Computed values

PET-OMat-S (machine-learned potential) predicts that ordered Hf0.5Zr0.5MoN2 (P-6m2) (-1% equibiaxial strain in (0001)) has an average volume per atom of 11 Å3/atom.
PBE+rVV10L predicts that ordered HgSe0.5Te0.5 (P3m1) has an average volume per atom of 33 Å3/atom.
PBE predicts that NbWMo2Ge8 (Pmmm) has an average volume per atom of 16 Å3/atom.
MACE-MPA-0 (machine-learned potential) predicts that ordered Cd0.5Mg0.5GeO3 (R3) has an average volume per atom of 11 Å3/atom.
PBE+D3(BJ) gives CdCl2 (R-3m) (-1% biaxial strain in the (0001) plane) an average volume per atom of 25 Å3/atom. Measurements on unstrained CdCl2 (R-3m) find a volume of 24.94 Å³/atom (diffraction).
PBE gives Mn6Mg2CN (P4/mmm) an average volume per atom of 12 Å3/atom.
vdW-DF-C09 predicts that CdSiAsCl (P3m1) (at a pressure of 6 GPa) has an average volume per atom of 22 Å3/atom.
PBEsol predicts that HfZr3Se8 (Amm2) has an average volume per atom of 23 Å3/atom.
MACE-MPA-0 (machine-learned potential) gives CoZnO3 (R-3) (-1% uniaxial strain along [0001]) an average volume per atom of 10 Å3/atom.
PBE gives CaZrC4 (P-1) an average volume per atom of 13 Å3/atom.
Tersoff (force field) predicts that ordered Si0.5Ge0.5 (C2/c) (at a pressure of 1 GPa) has an average volume per atom of 21 Å3/atom.
MACE-MPA-0 (machine-learned potential) predicts that BaTaO3 (Pm-3m) (-1% equibiaxial strain in (111)) has an average volume per atom of 14 Å3/atom.
PBEsol predicts that In2YAl3N6 (Cm) (+0.5% equibiaxial strain in (001)) has an average volume per atom of 13 Å3/atom.
rigid-ion Morse (force field) gives Ba2ZrTiO6 (P4/mmm) (-1% uniaxial strain along [001]) an average volume per atom of 14 Å3/atom.
rev-vdW-DF2 predicts that RuO4 (C2/c) (at a pressure of 2 GPa) has an average volume per atom of 14 Å3/atom.
PET-MAD-S 1.6 (machine-learned potential) predicts that Ga2Al2SiO8 (C2/m) (-1.6% equibiaxial strain in (001)) has an average volume per atom of 10 Å3/atom.